{"formula": "Lu3CuSiS7", "sg": "P63, no. 173", "xc": "r2SCAN", "cell volume per atom [A^3/atom]": 19.4}
{"formula": "SrGd2Al2O7", "sg": "I4/mmm", "xc": "LDA", "absorption length at 30.4 nm (TDDFT) [nm]": 14.8, "absorption length at 58.4 nm (TDDFT) [nm]": 8.6, "reflectivity at 30.4 nm (TDDFT) [%]": 2.3, "reflectivity at 58.4 nm (TDDFT) [%]": 6.9}
{"formula": "ordered MnSe0.75S0.25", "sg": "Pm-3m, no. 221", "xc": "HSE06", "computed minimum direct energy gap [eV]": 2.98}
{"formula": "Cs2CuAs", "sg": "Cmcm, no. 63", "case": "gap: HSE06, wavelength: 589, thickness: 500", "xc": "an independent-particle absorption spectrum (r2SCAN, shifted to HSE06's gap)", "computed optical absorption edge minus bandgap [eV]": 0.09, "spread in the absorption edge across light polarizations [eV]": 0.22, "α at λ = 589 nm [per μm]": 11.00, "theoretical maximum solar cell efficiency for a film 500 nm thick [%]": 25.1, "n(589 nm)": 3.22, "Δn(589 nm)": 1.020}
{"formula": "La3HfSb5", "sg": "P63/mcm", "xc": "PBEsol, at 300 K with vibrations", "atomic volume at 300 K with phonon contributions (PBEsol) [A^3/atom]": 27.64}
{"formula": "TiP2S6", "sg": "R3, no. 146", "xc": "HSE06", "computed band gap [eV]": 2.14}
{"formula": "NaNbB2O6", "sg": "Cc, no. 9", "xc": "r2SCAN+rVV10", "static ε_r": 10.7}
{"formula": "MgSn", "sg": "P4/mmm, no. 123", "xc": "PBEsol", "density [g/cm3]": 5.12, "DOS at E_F [per eV per atom]": 0.42}
{"formula": "Sc6N2H7", "sg": "P-31m, no. 162", "xc": "r2SCAN", "density [g/cm3]": 3.38, "formation energy with respect to competing phases [meV/atom]": 35, "crystal binding energy relative to isolated atoms [eV per atom]": 4.42, "DOS at E_F [per eV per atom]": 0.23}
{"formula": "CsRbAu", "sg": "Cmcm, no. 63", "xc": "r2SCAN, from the Fermi surface", "average plasma frequency [eV]": 2.27}
{"formula": "NaCuTe", "sg": "P21/m", "xc": "r2SCAN+rVV10", "cell volume per atom [A^3/atom]": 22.1, "experimental value": "NaCuTe (P4/nmm): volume 22.73 Å³/atom (diffraction)"}
{"formula": "Tl3In2F7", "sg": "P312, no. 149", "xc": "optB86b-vdW", "cell volume per atom [A^3/atom]": 21.1}